{"formula": "hcp gold(11-20)", "case": "film thickness 4.3 Å", "xc": "LDA", "remark": "doubtful", "DOS near E_F (about ±0.2 eV) [states/eV per atom]": 0.364}
{"formula": "In2Mg5Sn2(001)", "sg": "C2/m, no. 12", "case": "film thickness 12.4 Å", "xc": "PBEsol", "surface energy σ [J m⁻²]": 0.64}
{"formula": "MgIn3Ga2O8", "sg": "Imm2", "xc": "r2SCAN", "density [g cm⁻³]": 6.111, "average nearest-neighbor distance ⟨d_NN⟩ [Å]": 2.055, "length of lattice vector a [Å]": 6.124, "b lattice parameter [Å]": 6.399, "unit-cell parameter c [Å]": 8.823, "average distance from Ga to its 4 nearest neighbors [Å]": 2.030}
{"formula": "wolframite-type gallium tantalate", "sg": "P2/c, no. 13", "case": "point defect Se_Ga, 1 out of 4", "experimental value": "undoped GaTaO4 (P2/c): band gap = 4.61 eV (powder, diffuse reflectance)", "xc": "BEEF-vdW", "computed max. energy gap near E_F [eV]": 1.893, "computed occupied-unoccupied gap [eV]": 0.558}